Computed values

Compound  Space group  Method  Volume [Å³ per atom]  experiment
CaAl3P3  P63mc  r2SCAN  21.1  -
hexagonal argentous fluoride (AgF)  P63/mmc  r2SCAN  17.8  AgF (Fm-3m): volume 14.89 Å³/atom (diffraction)
orthorhombic AlTiSe3  Cmc21  HSE06+D3  22.4  -
orthorhombic manganic oxide (Mn2O3)  Pbcn  r2SCAN+U  10.1  Mn2O3 (Ia-3): volume 10.44 Å³/atom (diffraction)
rhombohedral Bi2Sb2Se3  R-3m  r2SCAN+D4  30.8  -
orthorhombic LiMnOs3  Pbcm  r2SCAN  15.0  -
tetragonal Ta4V13Cr3B16  I4/m  r2SCAN  10.0  -
tetragonal IrI2Br2  I4122  r2SCAN+rVV10  31.2  -